How well do first-principles methods describe C7H6BrN3O (P-1)?

### Volume
| source | value | notes |
|---|---|---|
| r2SCAN+rVV10 | 10.41 Å³/atom | calculated |
| lab | 11.09 Å³/atom | 293 K, diffraction |